Computed values

- LaGa2 in P6/mmm, (11-20) plane strained biaxially by -1.2%: DFT-r2SCAN DOS within ~0.2 eV of E_F 0.452 states/eV per atom, mean Fermi speed 5.231 10⁵ m/s, E(ε) − E(0) 3.774 meV per atom, average in-plane normal stress (+ tensile, − compressive) -2.037 GPa
- Zr2C in P-3m1: PET-MAD-S 1.6 (machine-learned potential) bulk modulus B 105 GPa
- Hf9Ni11 in I4/m, pressurized to 2 GPa: DFT-r2SCAN volume strain ε_V -1.191 %
- VF4 in P21/c, treated as non-magnetic: rev-vdW-DF2 cell volume per atom 12.2 Å³ per atom; vs experimental value: VF4 (P21/c): volume 12.83 Å³/atom (diffraction)
- Mn5Pd in P-3m1: PET-OMat-S (machine-learned potential) (remark: without LO-TO splitting) highest Γ-point phonon frequency 262 cm-1
- ScTiPbN in P-6m2: optB86b-vdW (remark: doubtful: it includes the strain energy of another functional's geometry) E_rel (reference: P-3m1 ordering, 0% unlike pairs) 14.54 meV per atom
- CO2 in P42/mnm: DFT (LDA) (remark: without LO-TO splitting) highest Γ-point phonon frequency 2440 cm-1; vs experimental value: CO2 (alpha-CO2 (cubic), Pa-3): highest zone-centre phonon 2344 cm⁻¹ (film, 65 K, infrared transmission spectroscopy)
- HfTaNb2S8 in C2/m: DFT-r2SCAN DOS within ~0.4 eV of E_F 0.356 states/eV per atom